Sr3ZrHf2O9 (strontium zirconium hafnium oxide) in P4/mmm, (001) in-plane biaxial strain of -3% / PBE0@PBE / theoretical lowest direct bandgap 6.350 eV
ordered Hf0.5Zr0.5O2 in P-4m2, (001) in-plane biaxial strain of +2% / GGA-PBEsol / volume per atom 11 Å^3/atom
FeCo2Cu intermetallic in P4/mmm / GGA-PBEsol / net spin moment 1.5 μB per atom
ordered YIn0.5Ga2.5 in I4/mmm / GGA-PBEsol (remark: doubtful) / electronic density of states near the Fermi level (within about 0.2 eV) 0.382 states/eV per atom
Mn2Co2N (manganese cobalt nitride) in Cmmm / GGA-PBEsol / volume per atom 10 Å^3/atom
antiperovskite Ti3AlN, under 1.5 GPa / GGA-PBEsol / lattice constant a 4.075 Å / mass per unit volume 4.528 g/cm³ / mean nearest-neighbour distance 2.207 Å / minimum distance from Al to its nearest neighbors 2.882 Å / d_max from Al to its first coordination shell 2.882 Å / ΔV/V0 -0.845 %; vs measured: Ti3AlN (Pm-3m) at ambient pressure: a = 4.112 Å (powder)
GeSi2 in P-3m1 / r²SCAN / volume per atom 21 Å^3/atom
Si2GeO6 in C2 / GGA-PBE / volume per atom 14 Å^3/atom